Simulation summary

## cubic LaAlO₃
LDA (VWN) results
computed E_g (direct): 3.544 eV
expt.: LaAlO3 (R-3c): band gap 5.6 eV (single crystal, optical measurement)

## Sc₂TiN₃ (Cmmm, no. 65)
GGA-PBEsol results
computed VBM–CBM gap: 0.00 eV

## Fe3Pt (P4/mmm)
WC results
magnetic moment: 2.14 μB/atom
expt.: Fe3Pt (Cu3Au (L1_2) type, ordered, Pm-3m): saturation moment per atom 2.2 μB (extrapolated to 0 K, magnetization)

## delafossite AgInO₂ (R3̄m, no. 166), strained +3.6% in shear between [112̄0] and [0001]
r²SCAN50 results
computed VBM–CBM gap: 4.68 eV
expt.: unstrained AgInO2 (α, delafossite, R-3m): band gap 1.92 eV

## Ag₄Au₅Pd (P2/m, no. 10)
r²SCAN results
density: 14.79 g/cc
⟨d_NN⟩: 2.859 angstrom
lattice parameter along the a axis: 7.084 angstrom
unit-cell parameter b: 2.889 angstrom
lattice constant c: 8.692 angstrom
β (conventional cell): 106.1 °

## Hf₃Zr₂MnGaSb₂ (Amm2, no. 38), ISPIN = 1
vdW-DF results
remark: doubtful: it includes the strain energy of another functional's geometry
energy difference ΔE with respect to the ferromagnetically initialised state: 1144 meV per Mn atom

## TaSn₂S₂Se₄ (Cm, no. 8)
HSE06+D3(BJ) results
ΔH_f: -0.62 eV atom⁻¹

## delafossite CuInO2 (R-3m), +4.5% shear strain between [1-100] and [11-20]
r²SCAN+D3(BJ)+SOC results
computed E_g (direct): 1.147 eV

## C₆Al₂Cl₁₀N₂S₄ (P1̄, no. 2)
HSE06+D3(BJ) results
computed E_g (direct): 1.418 eV
directionally averaged hole effective mass (harmonic mean): 3.334 mₑ

## Y₂Ru₃Au (R3̄m, no. 166), using the Y₂Ru₃Cu cell parameters
GGA-PBEsol results
computed VBM–CBM gap: 0.00 eV

## Sr₂GeO₂Se₂ (C2/m, no. 12), using the Sr₂GeO₂S₂ cell parameters
HSE results
computed E_g (direct): 2.758 eV

## MgHg5Te6 (P3m1), +0.5% uniaxial strain along [11-20]
SevenNet-l3i5 (machine-learned potential) results
strain energy: 0.085 meV per atom
longitudinal stress in uniaxial tension (+) or compression (−): 0.147 GPa